Computed values

BaNi2Si2 [C2/m] / HSE (remark: doubtful: it includes the strain energy of another functional's geometry) / formation energy per atom: -0.58 eV per atom
Ta2Co [I4/mcm], -2% biaxial strain in the (001) plane / HSE / min. optical phonon freq. at Γ (imag. as negative): 105.7 cm-1
Y2Pd4SnSi3 [Amm2] / PET-OMat-S (machine-learned potential) (remark: without LO-TO splitting) / highest Γ-point phonon frequency: 416 cm-1
MgCdTe2 [P-4m2], +2.4% biaxial strain in the (001) plane, other dimensions held / r²SCAN / strain energy per atom: 9.480 meV per atom / direction-averaged in-plane stress σ_ip (positive for tension): 1.842 GPa
kesterite ZnAg2SiS4 / MS-PBEl / formation energy per atom: -0.43 eV per atom
rhombohedral BiTlS2 [R3m] / GGA-PBEsol / formation energy per atom: -0.41 eV per atom
Mg2SnO4 [C2/m] / r2SCAN+D3(BJ) (remark: without LO-TO splitting) / highest Γ-point phonon frequency: 718 cm-1
monoclinic Zn2BeHgS2Se2 [P2], shear strain of +1.5% between the [001] and [010] directions / r²SCAN / min. optical phonon freq. at Γ (imag. as negative): 47.52 cm-1
CdI2-type SiS2 [P-3m1], uniaxially strained by -1% along [11-20] / HSE06+D3 (remark: without LO-TO splitting) / highest Γ-point phonon frequency: 600 cm-1 [experimental value: unstrained SiS2 (bulk chain structure of edge-sharing tetrahedra, Ibam): highest zone-centre phonon 630 cm⁻¹ (Raman)]
K2HfTeO6 [Fm-3m], -1.2% uniaxial strain along [001] / GGA-PBEsol / strain energy per atom: 2.152 meV per atom / stress along the uniaxial loading direction (positive for tension): -4.560 GPa
orthorhombic ZnSiN2 [Pna21], +1% biaxial strain in the (001) plane / TASK / calculated band-gap energy: 4.52 eV
wurtzite MgSe, biaxially strained by +3.6% in the (11-20) plane / PET-OMat-S (machine-learned potential) / atomic volume: 28.0 Å³ per atom